First-principles data

1. CaTiAs2O8 [C2/m, no. 12]: PBEsol absorption edge at α = 10 μm⁻¹ 3.333 eV, reflectance R at λ = 589 nm 13.93 %, 589 nm refractive index 2.191, optical extinction coefficient at a wavelength of 589 nm 0.010, 193 nm refractive index 1.959, optical extinction coefficient at a wavelength of 193 nm 0.990
2. CrZrNbN3 [I4mm]: r2SCAN (remark: doubtful) μ_orb of the most magnetic element -0.022 μB
3. SrMgO4 [C2, no. 5], (100) biaxial strain, ε = +1%: RS-DDH absorption edge at α = 10 μm⁻¹ 6.604 eV, reflectance R at λ = 589 nm 6.395 %, 589 nm refractive index 1.677, optical extinction coefficient at a wavelength of 589 nm 0.000, 193 nm refractive index 2.059, optical extinction coefficient at a wavelength of 193 nm 0.016
4. LiZnIn2 [R-3m, no. 166]: PET-MAD-S 1.6 (machine-learned potential) isotropic shear modulus μ (Hill approximation) 10.34 GPa, VRH Young's modulus 28.62 GPa, elastic constant C11 51.89 GPa, elastic constant C12 42.32 GPa, elastic constant C13 22.38 GPa, elastic constant C33 94.07 GPa
5. Cr8Al [I4/mmm], +1% uniaxial strain along [001], other dimensions held: MS2 DOS within ~0.2 eV of EF 0.692 states/eV per atom
6. LiNbO3-type magnesium titanate [R3c, no. 161], [1-100] axis strained uniaxially by +2.25%: HSE06 theoretical lowest direct bandgap 5.315 eV, hole eff. mass (directional harmonic avg.) 2.044 m_e, strain energy Es 3.967 meV/atom, uniaxial tensile stress (negative in compression) 5.457 GPa [lab value: unstrained MgTiO3 (geikielite, R-3): band gap = 3.7 eV]
7. Nb3Ru [Cmcm]: r2SCAN theoretical band gap 0.00 eV
8. CsMg4SbBi2 [P4/mmm, no. 123]: LDA elastic constant C13 15.59 GPa, elastic constant C33 40.27 GPa, elastic constant C44 15.59 GPa, isotropic Poisson ratio (VRH) 0.237, longitudinal wave velocity of the polycrystalline aggregate 3.193 km/s, speed of sound (shear waves, polycrystal) 1.874 km/s
9. Lu3NbO7 [Pnma]: HSEsol theoretical band gap 4.53 eV [lab value: Lu3NbO7 (alloy, Fm-3m): band gap = 3.8 eV (absorption edge in optical transmission)]
10. Hf2FeZn [P4/mmm, no. 123]: rSCAN theoretical band gap 0.00 eV
11. SnTa3Se6Te2 [P3m1], at 4.5 GPa: LAK DOS within ~0.4 eV of EF 0.498 states/eV per atom
12. ordered NaBr0.5I0.5 [P4/mmm, no. 123], P2/m ordering, 67% unlike pairs: HSE12 theoretical band gap 5.22 eV
13. BaPtGe2 [R-3m, no. 166]: HSE06 (remark: doubtful: it includes the strain energy of another functional's geometry) formation energy per atom -0.78 eV per atom
14. CuZrP2 [P4/nmm, no. 129]: PBEsol DOS within ~0.2 eV of EF 0.330 states/eV per atom, isotropic shear modulus μ (Hill approximation) 71.31 GPa, VRH Young's modulus 184.6 GPa, elastic constant C11 249.3 GPa, elastic constant C12 103.5 GPa, elastic constant C13 103.5 GPa
15. TaCu3 [Fm-3m, no. 225]: PET-OMAD-S (machine-learned potential) compression modulus 176 GPa
16. NiAg2Cu4 [R3m]: PBEsol DOS within ~0.2 eV of EF 0.453 states/eV per atom, largest single-site spin moment (m_max) 0.000 μB